{"formula": "CaZn2As2", "sg": "P-3m1", "case": "at a temperature of 300 K", "xc": "DFT-r2SCAN", "lattice thermal conductivity within one 100 nm grain (a) [W/(m K)]": 3.7, "lattice thermal conductivity within one 100 nm grain (b) [W/(m K)]": 3.7, "lattice thermal conductivity within one 100 nm grain (c) [W/(m K)]": 2.0}
{"formula": "CaW2O6", "sg": "P1", "xc": "r2SCAN+U", "remark": "Two compounds that might be among its lowest competing phases, W8O21 (from the Materials Project, space group Pbam, with 116 atoms in its primitive cell) and W25O73 (from the Materials Project, space group P2/c, with 196 atoms in its primitive cell), went uncalculated, so the energy above the hull may be too low", "energy above hull [meV/atom]": 100}
{"formula": "TlAgI2", "sg": "I4/mcm", "xc": "r2SCAN with spin–orbit coupling", "undoped Seebeck coefficient (a, 900 K) [μV/K]": -739, "undoped Seebeck coefficient (c, 900 K) [μV/K]": -380}
{"formula": "Pt2Te", "sg": "P63/mmc", "xc": "DFT-r2SCAN", "rms displacement at 298 K (Pt, c) [Å]": 0.076, "rms displacement at 298 K (Pt, perpendicular to c) [Å]": 0.079, "rms displacement at 298 K (Te, c) [Å]": 0.102, "rms displacement at 298 K (Te, perpendicular to c) [Å]": 0.073}
{"formula": "Ba4HfO6", "sg": "R-3c", "case": "positive charge carriers (holes)", "xc": "r2SCAN with spin–orbit coupling", "Seebeck coefficient at 600 K (doping 1e+18 per cm³) [μV/K]": 689, "Seebeck coefficient at 600 K (doping 1e+19 per cm³) [μV/K]": 492, "Seebeck coefficient at 600 K (doping 1e+20 per cm³) [μV/K]": 299, "Seebeck coefficient at 600 K (doping 1e+21 per cm³) [μV/K]": 138}
{"formula": "LaYSe3", "sg": "Pnma", "case": "at a temperature of 300 K", "xc": "r2SCAN+rVV10", "lattice thermal conductivity (a) [W/(m K)]": 2.0, "lattice thermal conductivity (b) [W/(m K)]": 3.3, "lattice thermal conductivity (c) [W/(m K)]": 1.5}
{"formula": "Cu6CrO8", "sg": "Pm-3", "xc": "r2SCAN+U", "mean on site force constant (Cu) [N/m]": 245, "mean on site force constant (Cr) [N/m]": 211, "mean on site force constant (O) [N/m]": 213}
{"formula": "Ba4InSbO8", "sg": "Cmmm", "case": "at a temperature of 300 K", "xc": "DFT-r2SCAN", "lattice thermal conductivity within one 100 nm grain (a) [W/(m K)]": 2.7, "lattice thermal conductivity within one 100 nm grain (b) [W/(m K)]": 2.1, "lattice thermal conductivity within one 100 nm grain (c) [W/(m K)]": 2.6}